Calculated properties

PdZnAl (space group F-43m), (110) surface, 4.1 Å film; GGA-PBE; vacuum work function 4.30 eV
Ga2Al2SnO8 (space group C2/m), neutral O vacancy (site 3 of 4), 39-atom cell; r²SCAN; max. displacement of host atoms 0.171 Å
hexagonal MgY (space group P-6m2), neutral C at an interstitial site (C_i), 24 atoms per supercell; r²SCAN (remark: doubtful: the cells may differ in a second way, such as a distortion that only some of them made, so their differences needn't come from the stated change); near-Fermi-level density of states (DOS, window half-width ≈ 0.4 eV) 1.061 states/eV per atom
rocksalt rubidium iodide (space group Fm-3m), I-site Se (Se_I), 1/16 substitution; GGA-PBE (remark: doubtful); maximum local spin moment 0.778 μB
Pb2ZrTiO6 (space group P4mm); GW (G0W0@PBE); calculated band gap 3.62 eV
trigonal WMo3SeTe7 (space group P3m1), neutral Mo vacancy (V_Mo) (site 1 of 3), 36-atom cell, chemical potentials of the pure elements; GGA-PBEsol (remark: doubtful: it includes the strain energy of another functional's geometry); formation enthalpy 3.29 eV
wurtzite aluminum phosphide(11-20) surface (space group P6_3mc), 5.8 Å thin film; LDA; surface energy per unit area 1.06 J m-2
monoclinic SnHfSiO6 (space group P2); MACE-MPA-0+D3(BJ) (machine-learned potential); heat of formation -2.59 eV per atom
Co2Ni2GeSi3 (space group Amm2); GGA-PBEsol; length of lattice vector a 3.297 Å; lattice parameter b 5.878 Å; lattice parameter c 9.469 Å; density 7.097 g/cc; average nearest-neighbor distance 2.338 Å; average distance between Ni and its 6 nearest neighbours 2.370 Å
tetragonal CoGa3 (space group P4_2/mnm); MACE-MPA-0 (machine-learned potential); heat of formation -0.28 eV per atom; vs experiment: formation enthalpy -117.6 kJ/mol (powder, 298 K, direct synthesis calorimetry)
monoclinic Mg4ZnO5(100) surface (space group C2/m), 12.9 Å thin film; revPBE+U (remark: doubtful: it includes the strain energy of another functional's geometry); surface energy per unit area 2.92 J m-2
monoclinic SnSiGeN4 (space group Pm); r²SCAN; highest zone-center phonon frequency of the computed cell 1008 cm-1; ΔH_mix relative to SnGe2N4 (Pm) and SnSi2N4 (Pm) -21.89 meV/atom
trigonal InGaP2(11-20) surface (space group P3m1), 10.0 Å thin film; PBEsol+D3; calculated band gap 1.39 eV; vs experiment: bulk InGaP2 (phase not stated): band gap 1.8 eV
cubic Rb8SeS3 (space group Pm-3m); GGA-PBE; polycrystalline shear wave velocity 1.587 km/s; elastic Debye temperature θ_D 152.8 K
VSnS4, 2D sheet; GGA-PBEsol; net spin moment 0.12 Bohr magnetons per atom
cubic europium monoxide(110) surface (space group Fm-3m), 8.8 Å thin film; GGA-PBEsol; average nearest-neighbor distance 2.379 Å; slab thickness between the outermost nuclei 7.068 Å; minimum interatomic distance 2.287 Å